{"formula": "AlInSb2", "sg": "P3m1, no. 156", "case": "-1.2% biaxial strain in the (0001) plane", "xc": "SevenNet-0 (machine-learned potential)", "cell volume per atom [Å^3/atom]": 32.9}
{"formula": "In2PAs", "sg": "R3m, no. 160", "xc": "PBE", "cell volume per atom [Å^3/atom]": 28.0}
{"formula": "CsBC7", "sg": "Amm2", "xc": "PBE", "cell volume per atom [Å^3/atom]": 14.9}
{"formula": "SnO2", "sg": "P3_221, no. 154", "xc": "PBE+U", "cell volume per atom [Å^3/atom]": 18.3, "measured": "SnO2 (P42/mnm): volume 11.92 Å³/atom (diffraction)"}
{"formula": "NbCrSe2O10", "sg": "P4, no. 75", "xc": "PBEsol", "cell volume per atom [Å^3/atom]": 12.1}
{"formula": "InAlNSb", "sg": "P3m1", "case": "-2% uniaxial strain along [0001]", "xc": "PBE", "cell volume per atom [Å^3/atom]": 22.0}
{"formula": "ferroelectric TaLiO3", "xc": "PBE", "cell volume per atom [Å^3/atom]": 10.8, "measured": "volume 10.56 Å³/atom (diffraction)"}
{"formula": "SnHfSe4", "sg": "P4/mmm, no. 123", "case": "at 1 GPa", "xc": "PET-MAD-S 1.6 (machine-learned potential)", "cell volume per atom [Å^3/atom]": 24.3}
{"formula": "CrWB2", "sg": "Amm2", "xc": "LDA", "cell volume per atom [Å^3/atom]": 9.1}
{"formula": "MgLa2S4", "sg": "Fd-3m", "xc": "PET-OMat-S (machine-learned potential)", "cell volume per atom [Å^3/atom]": 28.3}
{"formula": "CaGeCO", "sg": "P3m1, no. 156", "xc": "PBEsol", "cell volume per atom [Å^3/atom]": 16.8}
{"formula": "bct Sn", "sg": "I4/mmm, no. 139", "xc": "LDA", "cell volume per atom [Å^3/atom]": 25.7, "measured": "volume 29.51 Å³/atom (diffraction)"}
{"formula": "InN", "sg": "P-6m2, no. 187", "xc": "PET-MAD-S 1.6 (machine-learned potential)", "cell volume per atom [Å^3/atom]": 13.1, "measured": "InN (P63mc): volume 15.39 Å³/atom (diffraction)"}
{"formula": "V2Cu3Sb4", "sg": "P6_3/mmc, no. 194", "case": "-1.5% uniaxial strain along [1-100]", "xc": "SevenNet-0 (machine-learned potential)", "cell volume per atom [Å^3/atom]": 18.8}
{"formula": "ZnMg2O3", "sg": "Immm, no. 71", "case": "+1.5% biaxial strain in the (001) plane", "xc": "rigid-ion Morse (force field)", "cell volume per atom [Å^3/atom]": 9.6}
{"formula": "MnFe2Ni9", "sg": "P4/mmm", "case": "+1.5% biaxial strain in the (001) plane", "xc": "MACE-MPA-0 (machine-learned potential)", "cell volume per atom [Å^3/atom]": 11.4}